Computed values

PBEsol run on CaMg4Nd (R3m, #160) finished: cell parameter a = 6.133 Å, cell parameter along the c axis = 15.02 Å, mass per unit volume = 2.866 g/cm³, average nearest-neighbour interatomic distance = 3.237 Å
PBEsol run on CsGeI2Br (P4/mmm) (remark: doubtful: the gap is so narrow that the bands may be inverted) finished: hole effective mass (harmonic mean over directions) = 0.033 m_0
LDA run on Ta3Ge5 (P4/mmm, #123) finished: average DOS within approximately ±0.2 eV of the Fermi level = 0.808 states/eV per atom
LDA run on InAlPCl (R3m, #160), on the lattice of AuAlPCl finished: average DOS within approximately ±0.2 eV of the Fermi level = 0.131 states/eV per atom
PBEsol run on magnesium silicon arsenide (MgSiAs2) (Pna2_1, #33) finished: calculated band gap = 1.34 eV; vs experiment: MgSiAs2 (I-42d): band gap 1.83 eV
rev-vdW-DF2 run on palladium ditelluride (PdTe2) (Pbca, #61) finished: formation energy from the elements = -0.29 eV atom⁻¹; vs experiment: PdTe2 (P-3m1): formation enthalpy -75.75 kJ/mol, or -0.2617 eV/atom (298.15 K, solution calorimetry)
HSE06@PBE run on MoO2Br2, sheet, +0.5% biaxial strain in its plane finished: calculated E_g^dir = 2.805 eV
PBEsol run on ordered Sn0.5Ge0.5 (P6_3/mmc, #194) finished: B_0 = 53 GPa
PBE run on HfZrN2 (P4/mmm), +1.6% biaxial strain in the (001) plane finished: average DOS within approximately ±0.2 eV of the Fermi level = 0.326 states/eV per atom, average Fermi velocity = 9.747 10⁵ m/s, energy relative to the unstrained structure = 10.33 meV per atom, half-trace of the in-plane stress tensor (compression negative) = 8.511 GPa
r2SCAN run on MoSeTe (R3m, #160) finished: hole effective mass (harmonic mean over directions) = 0.966 m_0
PBE run on RbAlSiO4 (P6_3, #173) finished: cell parameter a = 5.338 Å, cell parameter along the c axis = 8.896 Å, mass per unit volume = 3.094 g/cm³, average nearest-neighbour interatomic distance = 1.861 Å; vs experiment: RbAlSiO4 (Pna21): density 3.14 g/cm³
PBEsol run on MoSSe, two-dimensional structure, -1% biaxial strain in its plane (remark: without LO-TO splitting) finished: maximum zone-center phonon frequency (no LO-TO splitting) = 446 cm⁻¹